Computed values

| Formula | Space group | System | expt. | Theory | Remark | Result |
|---|---|---|---|---|---|---|
| rhombohedral SrBi2NbO6 | #146 | - | - | r2SCAN | - | V/N 15.3 Å³ per atom |
| tetragonal magnesium | #139 | - | - | PBEsol | - | elastic modulus C44 31.39 GPa |
| trigonal Lu2C | #164 | - | - | MS2 | doubtful: it includes the strain energy of another functional's geometry | ΔHf -0.34 eV atom⁻¹ |
| Lu2SSe2 | Immm | - | - | r2SCAN | - | V/N 26.0 Å³ per atom |
| Sr2Zn2As3 | C2/m | -3.6% biaxial strain in the (001) plane | Sr2Zn2As3 (C2/m): a = 16.212, b = 4.275, c = 11.955 Å (on the paper's own axes) | r2SCAN | - | a-axis length 15.70 Å; cell length b 4.129 Å; length of lattice vector c 12.03 Å; D_calc 5.499 g/cm3; mean nearest-neighbour distance 2.670 Å; shortest center-to-vertex distance in the Sr coordination polyhedron 3.010 Å |
| tetragonal sodium lanthanum titanate | #123 | +1.6% [110] uniaxial strain | - | PBEsol | - | V/N 11.6 Å³ per atom |
| PtNi4 | I4/mmm | spins ferromagnetic | - | r2SCAN | - | V/N 11.7 Å³ per atom |
| hafnium disulfide | - | freestanding sheet | - | MS2 | - | valence band maximum below the vacuum level 6.67 eV |
| tetragonal trinickel boride | #121 | - | - | MACE-MPA-0 (machine-learned potential) | - | elastic modulus C44 85.02 GPa; Poisson's ratio (Hill) 0.348; longitudinal wave velocity of the polycrystalline aggregate 6.435 km/s; S-wave velocity of the polycrystalline material 3.108 km/s; θD from the mean sound velocity 494.0 K |
| orthorhombic Hf4Fe3Co | #47 | - | - | SevenNet-l3i5 (machine-learned potential) | - | V/N 15.5 Å³ per atom |
| MnCo5Ga2 | I4/mmm | +2% biaxial strain in the (110) plane | - | PBEsol | - | V/N 11.5 Å³ per atom |
| C2H4S2 | Pna21 | at 1.5 GPa | - | vdW-DF | - | V/N 13.4 Å³ per atom |
| monoclinic ruthenium(IV) oxide | #12 | - | RuO2 (rutile, P42/mnm): band gap = 0 eV (metallic, no gap) | HSE06 | - | theoretical band gap Eg 0.00 eV |
| AgBi3S5 | C2/m | -1.5% biaxial strain in the (100) plane | unstrained AgBi3S5 (C2/m): volume = 24.56 Å³/atom (293 K, diffraction) | PBEsol | - | V/N 23.7 Å³ per atom |
| orthorhombic tantalum(V) nitride | #63 | +4.5% shear, axes [001] and [010] | - | PET-OMat-S+D3(BJ) (machine-learned potential) | - | energy relative to the unstrained structure 9.659 meV per atom; shearing stress 5.435 GPa |
| Pd2NiPtGe2 | P-4m2 | on the lattice of Pd2CoNiGe2 | - | SCAN | - | average DOS within approximately ±0.2 eV of the Fermi level 0.176 states/eV per atom |
| monoclinic FrNa2LiCu2P2 | #12 | under 4 GPa | - | PBEsol | - | median energy of optical transitions 2.672 eV |
| monoclinic Zr2FeSi2 | #12 | -1.5% [001] uniaxial strain | - | PET-OMat-S (machine-learned potential) | - | energy relative to the unstrained structure 2.419 meV per atom; uniaxial normal stress (compression negative) -3.251 GPa |
| MgCoFe2B | P4/mmm | - | - | r2SCAN | - | ΔHf 0.12 eV atom⁻¹ |
| SnPt3S4Se4 | P3m1 | - | - | GFN1-xTB (tight binding) | - | theoretical band gap Eg 0.00 eV |
| triclinic C4H12F4O2Se2Sn2 | #2 | +1.2% [100] uniaxial strain | - | HSE06+D3 | doubtful: the cell may not be fully relaxed | electron effective mass m* 1.29 m0 |
| monoclinic Ni4AuIn | #12 | under 2.5 GPa | - | vdW-DF-C09 | - | V/N 12.9 Å³ per atom |
| rhombohedral Gd2Rh3Al | #166 | - | - | PBEsol | - | V/N 17.5 Å³ per atom |
| tetragonal Gd2NiAl4Si2 | #139 | - | - | r2SCAN | doubtful: it includes the strain energy of another functional's geometry | ΔHf -0.63 eV atom⁻¹ |